Calculated properties

cubic NaAu3GeTe4 (P-43m, No. 215) by SevenNet-0 (machine-learned potential) => mean atomic volume 33.7 A^3/atom
Fe3CoSi4 (R3), +2.4% biaxial strain in the (0001) plane by PBEsol => mean atomic volume 11.0 A^3/atom
Lu2Sc6SbAs7 (Imm2) by PBEsol => mean atomic volume 21.1 A^3/atom
cubic Zr-Mo-Mn compound ZrMo2Mn (F-43m, No. 216) by PBEsol => mean atomic volume 15.3 A^3/atom
cubic Rh-Zn compound RhZn7 (Fm-3m, No. 225) by r²SCAN => mean atomic volume 13.8 A^3/atom
triclinic tetrathiafulvalene (C6H4S4), P = 1 GPa by HSE06+D3(BJ) => mean atomic volume 13.1 A^3/atom; vs measured: C6H4S4 (P-1) at ambient pressure: volume 14.46 Å³/atom (100 K, diffraction)
cubic AuSnSb (gold tin antimonide) (F-43m, No. 216) by MS2 => mean atomic volume 25.2 A^3/atom
monoclinic PbHgSe2 (lead mercury selenide) (C2/m, No. 12) by PET-MAD-S 1.6 (machine-learned potential) => mean atomic volume 26.7 A^3/atom
orthorhombic Ti3Sn by PET-MAD-S 1.6 (machine-learned potential) => mean atomic volume 18.0 A^3/atom
orthorhombic Ca2CdO3 (calcium cadmium oxide) (Immm, No. 71) by r²SCAN => mean atomic volume 13.6 A^3/atom
Cd3HgS4 (Amm2) by CHGNet 0.3.0 (machine-learned potential) => mean atomic volume 26.4 A^3/atom
monoclinic ordered Sc2Ni3Sn0.5Ge1.5 (Pm, No. 6), P = 1.5 GPa by r²SCAN => mean atomic volume 15.1 A^3/atom
rhombohedral PtIn2GeO6 (R3, No. 146), +2.4% uniaxial deformation along [0001] by PBEsol => mean atomic volume 12.0 A^3/atom
tetragonal ordered Cd0.5Zn0.5GeAs2 (I-4, No. 82), +0.8% uniaxial deformation along [001] by optPBE-vdW => mean atomic volume 25.4 A^3/atom
cubic Zr-Au-Sn compound Zr6AuSn (Pm-3, No. 200) by PET-OMAD-S (machine-learned potential) => mean atomic volume 20.8 A^3/atom
trigonal Co-Cu compound CoCu (P-3m1, No. 164), P = 15 GPa by EAM (force field) => mean atomic volume 10.6 A^3/atom
In4Al2Sb3As3 (P-4m2) by GAM => mean atomic volume 32.1 A^3/atom
trigonal ordered K0.5Na0.5Zn0.5Cd0.5Sb0.5P0.5 (P3m1, No. 156) by r²SCAN => mean atomic volume 26.6 A^3/atom
fcc Ti by r²SCAN => mean atomic volume 17.4 A^3/atom; vs measured: Ti (P63/mmc): volume 17.66 Å³/atom (diffraction)
trigonal YbAg2P2 (ytterbium silver phosphide) (P-3m1, No. 164) by mBEEF => mean atomic volume 19.8 A^3/atom
β-HgS (F-43m, No. 216), +1.2% uniaxial deformation along [110] by AM05 => mean atomic volume 26.3 A^3/atom; vs measured: unstrained HgS (F-43m): volume 25.05 Å³/atom (diffraction)
tetragonal CsAuC2 (cesium gold carbide) (P42/mmc, No. 131) by PBEsol => mean atomic volume 29.3 A^3/atom
triclinic C6H4FNO2 (P1, No. 1), P = 2 GPa by r²SCAN+D3(BJ) => mean atomic volume 8.8 A^3/atom
orthorhombic ordered Hf3.5Ti0.5CN (Pmm2, No. 25) by BEEF-vdW => mean atomic volume 15.6 A^3/atom